Within PBEsol, Cd3ZnSe2Te2 (No. 160) is found to have an arithmetic mean of the Voigt and Reuss shear moduli of 16.81 GPa, a VRH-averaged elastic modulus E of 45.17 GPa, a C11 of 74.70 GPa, a C12 of 36.17 GPa and a C13 of 32.78 GPa.
Within r2SCAN, Cs2HgGeSe4 (No. 121) (under uniaxial strain of -3.6% in the [110] direction, other dimensions fixed) is found to have a ⟨dNN⟩ of 2.722 Å, a d_min(Hg–first shell) of 2.730 Å and a longest Hg bond length in the first coordination shell of 2.732 Å.
CaLa2GeN (No. 123) (in the CaLa2SnN lattice) was studied in TM, where its N(E) within ~0.2 eV of EF equals 0.470 states/eV per atom.
Within PBEsol, NaScGeO4 (No. 82) is found to have a volume per atom of 16.2 Å3/atom.
Within HSE06, PtAu3 (No. 12) is found to have a formation energy from the elements of 0.01 eV/atom.
Within optB86b-vdW, BiSbS2Te (No. 10) is found to have a conduction-band effective mass of 0.20 m₀.
Within PBEsol, ZnSe (No. 136) (remark: without LO-TO splitting) is found to have a highest optical phonon frequency at Γ of 233 cm⁻¹. When ZnSe (zincblende, F-43m) is measured, the highest zone-centre phonon is 207 cm⁻¹ (Raman scattering).
Within HSE06, In3AlAs2Sb2 (Pmm2) is found to have a calculated band-gap energy of 0.57 eV.